Formula  Space group  Case  Theory  Result  expt.
TaW2  Fmmm  -2.4% biaxial strain in the (001) plane  PBE  cell length a 3.139 Å; lattice constant b 4.464 Å; cell parameter along the c axis 13.95 Å; ρ_calc 18.65 g/cc; mean NN distance 2.728 Å; minimum distance from W to its nearest neighbors 2.728 Å  -
AgCuGa2Se4  I-4  -2% biaxial strain in the (001) plane  PBE  cell length a 5.725 Å; cell parameter along the c axis 11.63 Å; ρ_calc 5.462 g/cc; mean NN distance 2.464 Å; minimum distance from Se to its nearest neighbors 2.433 Å; longest Se–neighbour distance in the first coordination sphere 2.614 Å  -
ordered Cd₁.₅Mg₀.₅SnO₃  No. 99  under 3 GPa  rVV10  cell length a 4.088 Å; cell parameter along the c axis 11.07 Å; ρ_calc 6.237 g/cc; mean NN distance 2.209 Å; minimum distance from Cd to its nearest neighbors 2.192 Å; longest Cd–neighbour distance in the first coordination sphere 2.258 Å  -
Ba₂TiSnO₆  No. 123  biaxially strained by +2% in the (110) plane  r2SCAN  cell length a 5.765 Å; cell parameter along the c axis 4.160 Å; ρ_calc 6.454 g/cc; mean NN distance 2.188 Å; minimum distance from Ti to its nearest neighbors 1.951 Å; longest Ti–neighbour distance in the first coordination sphere 2.080 Å  -
titanium monosilicide (TiSi)  No. 65  -  PBEsol  cell length a 3.625 Å; lattice constant b 4.116 Å; cell parameter along the c axis 3.794 Å; ρ_calc 4.456 g/cc; mean NN distance 2.624 Å; minimum distance from Si to its nearest neighbors 2.624 Å  TiSi (orthorhombic, Pnma): density 4.32 g/cm³ (theoretical density)
sodium iron trifluoride (NaFeF₃)  No. 63  -  PBEsol  cell length a 2.929 Å; lattice constant b 10.49 Å; cell parameter along the c axis 7.456 Å; ρ_calc 3.937 g/cc; mean NN distance 2.108 Å  a = 3.138, b = 10.209, c = 7.459 Å (on the paper's own axes)
CuAu-ordered copper indium diselenide  -  under 0.5 GPa  PBEsol  cell length a 4.091 Å; cell parameter along the c axis 5.726 Å; ρ_calc 5.827 g/cc; mean NN distance 2.447 Å; minimum distance from In to its nearest neighbors 2.611 Å; longest In–neighbour distance in the first coordination sphere 2.611 Å  CuInSe2 (I-42d) at ambient pressure: density 5.65 g/cm³ (298 K)
CaMgB8  Pmn21  -1% biaxial strain in the (001) plane  PBE  cell length a 4.348 Å; lattice constant b 5.360 Å; cell parameter along the c axis 7.963 Å; ρ_calc 2.699 g/cc; mean NN distance 1.867 Å; minimum distance from B to its nearest neighbors 1.670 Å  -
Mn₃Sn₃GeO₈  No. 1  -  PBE+U  cell length a 7.195 Å; lattice constant b 7.233 Å; cell parameter along the c axis 12.80 Å  -
BiSbTe₃  -  atomically thin sheet  PBEsol  cell length a 4.281 Å; mean NN distance 3.033 Å; vertical distance between the top and bottom atoms 7.424 Å  -
Ta₂NbN₃  No. 174  -  PBEsol  cell length a 5.184 Å; cell parameter along the c axis 2.895 Å; ρ_calc 12.24 g/cc; mean NN distance 2.073 Å; minimum distance from Nb to its nearest neighbors 2.165 Å; longest Nb–neighbour distance in the first coordination sphere 2.165 Å  -
MgCdZn4O6  P3m1  +1.5% uniaxial strain along [1-100]  PBEsol  cell length a 3.318 Å; cell parameter along the c axis 15.99 Å; ρ_calc 5.441 g/cc; mean NN distance 1.987 Å; minimum distance from O to its nearest neighbors 1.953 Å; longest O–neighbour distance in the first coordination sphere 2.218 Å  -
ordered InP₀.₁₂₅As₀.₈₇₅  No. 146  -  PBE  cell length a 10.63 Å; cell parameter along the c axis 13.06 Å; ρ_calc 5.739 g/cc; mean NN distance 2.636 Å; minimum distance from As to its nearest neighbors 2.648 Å; longest As–neighbour distance in the first coordination sphere 2.742 Å  -
Ge₇C  No. 156  biaxially strained by -1.6% in the (0001) plane  r2SCAN  cell length a 3.765 Å; cell parameter along the c axis 12.75 Å; ρ_calc 5.524 g/cc; mean NN distance 2.264 Å; minimum distance from C to its nearest neighbors 2.012 Å; longest C–neighbour distance in the first coordination sphere 2.248 Å  -
K₂Na₃Ag₃Se₄  No. 8  -  PBE  cell length a 17.62 Å; lattice constant b 4.638 Å; cell parameter along the c axis 9.803 Å; ρ_calc 3.760 g/cc; mean NN distance 2.773 Å; interaxial angle β in the conventional cell 119.9 °  -
ordered MgSn₀.₅Ge₀.₅O₃  No. 146  uniaxial [1-100] strain of +0.8%  PBEsol  cell length a 5.158 Å; cell parameter along the c axis 13.83 Å; ρ_calc 5.281 g/cc; mean NN distance 1.958 Å; minimum distance from Ge to its nearest neighbors 1.878 Å; longest Ge–neighbour distance in the first coordination sphere 1.987 Å  -
Pb₃Sn₂Se₂Te₃  No. 107  -  PBE  cell length a 4.506 Å; cell parameter along the c axis 32.17 Å; ρ_calc 7.117 g/cc; mean NN distance 3.033 Å; minimum distance from Pb to its nearest neighbors 2.945 Å; longest Pb–neighbour distance in the first coordination sphere 3.534 Å  -
ordered Cd₀.₂₅Zn₀.₇₅S₀.₅Se₀.₅  No. 156  under 4 GPa  PBE  cell length a 3.926 Å; cell parameter along the c axis 13.10 Å; ρ_calc 5.040 g/cc; mean NN distance 2.392 Å; minimum distance from Cd to its nearest neighbors 2.494 Å; longest Cd–neighbour distance in the first coordination sphere 2.564 Å  -
WCrO₄  No. 113  -  PBEsol  cell length a 4.688 Å; cell parameter along the c axis 5.537 Å; ρ_calc 8.184 g/cc; mean NN distance 1.916 Å; minimum distance from O to its nearest neighbors 1.880 Å; longest O–neighbour distance in the first coordination sphere 2.037 Å  -
Sn₂GeSe₆  -  atomically thin sheet  PBEsol  cell length a 6.460 Å; mean NN distance 2.601 Å; vertical distance between the top and bottom atoms 3.115 Å; minimum distance from Sn to its nearest neighbors 2.703 Å; longest Sn–neighbour distance in the first coordination sphere 2.703 Å  -
Pd₄Bi₃Sb  No. 187  -  PBEsol  cell length a 4.206 Å; cell parameter along the c axis 11.30 Å; ρ_calc 11.26 g/cc; mean NN distance 2.786 Å  -
YScN₂  No. 156  -  PBE  cell length a 3.335 Å; cell parameter along the c axis 16.32 Å; ρ_calc 5.131 g/cc; mean NN distance 2.343 Å; minimum distance from N to its nearest neighbors 2.310 Å; longest N–neighbour distance in the first coordination sphere 2.406 Å  -
Ti₃Hf₂C₂N₃  No. 139  biaxially strained by +1.6% in the (001) plane  PBE  cell length a 3.206 Å; cell parameter along the c axis 21.75 Å; ρ_calc 8.421 g/cc; mean NN distance 2.116 Å; minimum distance from C to its nearest neighbors 2.147 Å; longest C–neighbour distance in the first coordination sphere 2.370 Å  -
KLiHI  No. 99  -  PBE  cell length a 4.027 Å; cell parameter along the c axis 6.972 Å; ρ_calc 2.555 g/cc; mean NN distance 2.403 Å; minimum distance from K to its nearest neighbors 2.922 Å; longest K–neighbour distance in the first coordination sphere 2.922 Å  -